Calculated properties

Within AM05, Sb4Bi3Br3 [C2/m, no. 12] (fixed Sb4Bi3Cl3 cell) is found to have a mean density of states in a window of roughly ±0.2 eV centred on E_F of 0.519 states/eV per atom. Within rVV10, Ge2SbGaTe5 [P3m1, no. 156] is found to have a mean density of states in a window of roughly ±0.4 eV centred on E_F of 0.389 states/eV per atom. Experimentally, YCd3 (Fm-3m) at ambient pressure has a volume of 25.45 Å³/atom (diffraction). YCd3 [Fm-3m] (at 3 GPa) was studied in DFT-PBEsol, where its average volume per atom equals 21 Å³/atom. Pb3SnTe4 [Pm-3m, no. 221] was studied in MACE-MPA-0 (machine-learned potential), where its B_0 equals 38 GPa.